revTPSS gives RhBiSe (P213) (at 1.5 GPa) a volume of 20.5 Å³ per atom.

DFT-PBEsol predicts that InSH (P-6m2) has a density of 5.735 g/cm³, a mean distance to the nearest neighbour of 2.332 Å, a lattice constant a of 3.620 Å, a lattice constant c of 3.772 Å and a mean distance from the In site to its 3 nearest neighbours of 2.090 Å.

DFT (r2SCAN) gives AlCo4Mo2Ta (P-4m2, No. 115) a formation energy of 0.17 eV per atom.

RPA@PBEsol gives Ru3Si (Fm-3m, No. 225) (remark: doubtful: it includes the strain energy of another functional's geometry) a formation energy of 0.04 eV per atom.

rev-vdW-DF2 gives NiAs-type scandium monotelluride a volume of 25.2 Å³ per atom.

PET-OMat-S (machine-learned potential) gives Al2MnMoPt4 (P4mm, No. 99) a volume of 15.0 Å³ per atom.

DFT (r2SCAN) predicts that Pb2CdSnSe4 (R-3m) has an elastic Debye temperature of 199.7 K.

DFT (r2SCAN) gives Zr2TaNbGe2 (Immm) (-2.4% biaxial strain in the (001) plane) an energy relative to the unstrained cell of 23.97 meV/atom and a mean in-plane stress, positive in tension of -8.903 GPa.

hybrid DFT (HSE06) gives Co7Cu2Y3 (R-3m, No. 166) a calculated band gap of 0.00 eV.

DFT (LDA) predicts that CuGaSeTe (R3m) has a density of states within about 0.2 eV of the Fermi level of 0.272 states/eV per atom.

hybrid DFT (HSE06) predicts that CuIn2Ni3 (P3m1, No. 156) (in the Au3CuIn2 lattice) (remark: doubtful: a control may not isolate what it is meant to, or may not be quite as described) has a density of states within about 0.2 eV of the Fermi level of 0.341 states/eV per atom, a spin polarisation near the Fermi level of -1.73 % and a largest spin moment on one atom of 0.811 μB.

TASK predicts that VSe (P63/mmc) (-1% biaxial strain in the (0001) plane) (remark: not the ground state) has a density of states within about 0.2 eV of the Fermi level of 0.255 states/eV per atom, a mean Fermi velocity of 1.692 10⁵ m/s, a spin polarisation near the Fermi level of 100 % and a largest spin moment on one atom of 2.786 μB.

r2SCANh predicts that C5H10N2Te2 (C2/c, No. 15) (at a pressure of 4 GPa) has a calculated band gap of 1.82 eV.

SevenNet-0+D3(BJ) (machine-learned potential) predicts that C5H10F6N2O4Se2 (P21/c, No. 14) has a formation energy of -0.62 eV per atom.

BEEF-vdW gives C14 Co2Nb (remark: doubtful: it includes the strain energy of another functional's geometry) a formation energy of -0.12 eV per atom. Measurements on Co2Nb (Fd-3m) find a formation enthalpy of -13.7 kcal/mol (298 K).

DFT (r2SCAN) predicts that KCaNb2O6 (Cmmm) (+3% shear strain between [010] and [001]) has a density of states within about 0.2 eV of the Fermi level of 0.183 states/eV per atom, an energy relative to the unstrained cell of 2.917 meV/atom and a shear stress of 2.418 GPa.

DFT-PBEsol predicts that Cu6NbPS8 (P-4m2, No. 115) has a hole mass (harmonic mean over directions) of 0.882 m_e.

hybrid DFT (HSE06) gives MgHg3Se3Te (Amm2) a volume of 30.2 Å³ per atom.

DFT (r2SCAN) gives Al2Pd5Y (I4/mmm, No. 139) (at a pressure of 5 GPa) a volume of 15.2 Å³ per atom.

DFT-PBEsol predicts that Cr2TiW2N5 (P3m1) (+2% biaxial strain in the (0001) plane, other dimensions held) has a mean distance to the nearest neighbour of 2.113 Å, a shortest distance from Ti to its first shell of neighbours of 2.143 Å and a longest distance from Ti to its first shell of neighbours of 2.198 Å.

DFT (r2SCAN) gives Mo2V3 (R-3m, No. 166) a density of states within about 0.2 eV of the Fermi level of 0.821 states/eV per atom.

r2SCAN+D4 predicts that C30H32N2O2 (P-1, No. 2) has a calculated smallest direct gap of 0.935 eV.

hybrid DFT (HSE06) predicts that Pb3Si13 (R3m) (at 6 GPa) has a calculated band gap of 0.00 eV.

DFT-PBEsol gives K2NiF4-type calcium orthogermanate (ε_biax = +1.5% in the (100) plane) a volume of 11.9 Å³ per atom. Experiment gives unstrained Ca2GeO4 (Pnma) a volume of 14.46 Å³/atom (295 K, diffraction).